Compound	Space group	Case	Method	Remark	Result	experiment
ordered In0.5Al0.5N	P3m1	under biaxial strain of +0.5% in the (0001) plane	RPBE+D3	-	reciprocal of the direction-averaged inverse hole effective mass 0.441 m₀	-
HgLi3	I4/mmm	-	r2SCAN	-	atomic volume 16.9 A^3/atom	HgLi3 (Fm-3m): volume 17.65 Å³/atom (diffraction)
potassium sodium cobalt oxide (K3Na3CoO4)	P63mc	-	PBE+U	-	unit-cell parameter a 8.425 Å; c-axis lattice parameter 6.027 Å	-
CuPt-ordered Ga0.5Al0.5As	-	-	HSE06	-	calculated bandgap energy 1.51 eV	-
BeZnSeTe	P3m1	-	MACE-MPA-0 (machine-learned potential)	-	lowest Γ-point phonon frequency excluding acoustic modes (imaginary reported as negative) 67.36 1/cm	-
ordered Ta0.5Nb0.5N	Pmm2	-	PET-OMat-S (machine-learned potential)	without LO-TO splitting	top zone-centre optical mode 569 1/cm	-
ordered Ti0.25Zr0.75O2	P-4m2	-	PBE	-	calculated lowest direct bandgap 2.340 eV	-
indium aluminum phosphide (InAl2P3)	P3m1	-	GFN1-xTB (tight binding)	-	atomic volume 23.1 A^3/atom	-
MgCdNF	P3m1	at a pressure of 6 GPa	HSE06	-	calculated bandgap energy 0.23 eV	-
double perovskite Ba2YBiO6	Fm-3m	on the lattice of Ba2YNbO6	GLLB-SC	-	calculated bandgap energy 4.64 eV	-
Hf2ZrCN	R3m	-	PET-MAD-S 1.6 (machine-learned potential)	-	formation energy -1.21 eV per atom	-
sodium chromium oxide (NaCrO2)	C2/m	-	r2SCAN	-	unit-cell parameter a 5.119 Å; unit cell dimension b 2.988 Å; c-axis lattice parameter 5.567 Å; density 4.391 g cm⁻³; average distance from each atom to its closest neighbor 2.095 Å; β angle of the conventional unit cell 108.1 deg	-
ordered In0.5Ga0.25Al0.25As	Pmm2	-	PBE	-	first-shell In bond distance (max.) 2.657 Å	-
RuCo2PtSi8	Pmmm	-	PBEsol	-	atomic volume 13.8 A^3/atom	-
indium gallium aluminum antimonide (InGaAlSb3)	P3m1	-	HSEsol	-	calculated bandgap energy 0.51 eV	-
ZrPtSe2Te2	-	atomically thin sheet, strained +1.5% along both in-plane axes	r2SCAN	doubtful	electron affinity 4.61 eV	-